{"formula": "Ca2CuO3", "sg": "Immm", "xc": "PBE0", "formation energy [eV/atom]": -2.25}
{"formula": "Pb4V2O4(Se2O5)(SeO3)4", "sg": "Fdd2", "xc": "vdW-DF3-opt2", "formation energy [eV/atom]": -1.38}
{"formula": "δ-NbN", "xc": "LDA", "formation energy [eV/atom]": -1.37, "experimental value": "NbN (phase not stated): formation enthalpy = -56.2 kcal/mol (298 K)"}
{"formula": "celestine (SrSO4)", "xc": "HSEsol", "formation energy [eV/atom]": -2.42, "experimental value": "formation enthalpy = -345.3 kcal/mol (celestite, 298 K)"}
{"formula": "TlHgCl3", "sg": "Pnma", "xc": "BLYP", "remark": "it relaxed far from the starting structure", "formation energy [eV/atom]": -0.80}
{"formula": "W5B21", "sg": "P63/m", "xc": "rVV10", "formation energy [eV/atom]": -0.19}
{"formula": "DyCuGe", "sg": "P63mc", "xc": "HSE06+D3", "formation energy [eV/atom]": -0.85}
{"formula": "alpha-CsCl", "xc": "RPBE", "formation energy [eV/atom]": -1.88, "experimental value": "formation enthalpy = -447.3 kJ/mol, or -2.318 eV/atom (298 K, thermochemical tables)"}
{"formula": "tetragonal Mn2B", "sg": "I4/mcm", "xc": "BEEF-vdW, with its ensemble's spread", "formation energy [eV/atom]": -0.39, "experimental value": "formation enthalpy = -91.6 kJ/mol (tetragonal, 298 K)"}
{"formula": "ErSi2", "sg": "P6/mmm", "xc": "PBE", "formation energy [eV/atom]": -0.49}
{"formula": "KCu3S2", "sg": "C2/m", "xc": "SCAN", "formation energy [eV/atom]": -0.57}
{"formula": "sperrylite (PtAs2)", "xc": "SCAN", "formation energy [eV/atom]": -0.70, "experimental value": "formation enthalpy = -176 kJ/mol (give or take 0.051, at 298 K, from decomposition pressures by torsion effusion)"}